tetragonal MgZn$_{3}$O$_{4}$ in #121, -3% biaxial strain in the (100) plane
functional: PBE
volume: 12.0 Å3/atom

NiAs-type CrSb in P63/mmc
functional: PET-OMat-S (machine-learned potential)
volume: 20.5 Å3/atom
observed: volume = 19.88 Å³/atom (diffraction)

La2MnTi3O10 in I-4m2
functional: SevenNet-0 (machine-learned potential)
volume: 12.9 Å3/atom

TiSiO4 in C2, +1.5% biaxial strain in the (001) plane
functional: WC
volume: 20.9 Å3/atom

hexagonal CuHg$_{4}$As$_{3}$ in #187
functional: PET-OMat-S (machine-learned potential)
volume: 24.0 Å3/atom

TaNBr in P3m1
functional: PBE+D3(BJ)
volume: 17.1 Å3/atom

hexagonal Ru$_{2}$Si in #194
functional: PBEsol
volume: 13.0 Å3/atom

trigonal Mo$_{2}$SeTe$_{3}$ in #156, -1.5% biaxial strain in the (0001) plane
functional: PBE+D3(BJ)
volume: 22.4 Å3/atom

tetragonal TiSiC$_{2}$ in #115
functional: PBEsol
volume: 11.6 Å3/atom

triclinic Ag$_{2}$MgHgAs$_{2}$S$_{6}$ in #1, +0.75% uniaxial strain along [100]
functional: r2SCAN
volume: 22.3 Å3/atom

PtCu2 in C2/m, +2% biaxial strain in the (001) plane
functional: PET-MAD-S 1.6 (machine-learned potential)
volume: 13.3 Å3/atom

LiSbO2 in P4mm, -1.6% uniaxial strain along [110]
functional: rev-vdW-DF2
volume: 14.7 Å3/atom

α-germanium telluride in #160
functional: optB88-vdW
volume: 28.6 Å3/atom
observed: GeTe (Fm-3m): volume = 26.81 Å³/atom (diffraction)

rhombohedral BiSbTe$_{3}$ in #160
functional: PET-OMat-S+D3(BJ) (machine-learned potential)
volume: 32.9 Å3/atom

cubic LaZn in #221
functional: PET-OMat-S (machine-learned potential)
volume: 26.6 Å3/atom
observed: volume = 26.37 Å³/atom (diffraction)

RuCo2Ni2Si10 in I4mm, at 4 GPa
functional: PBEsol
volume: 12.8 Å3/atom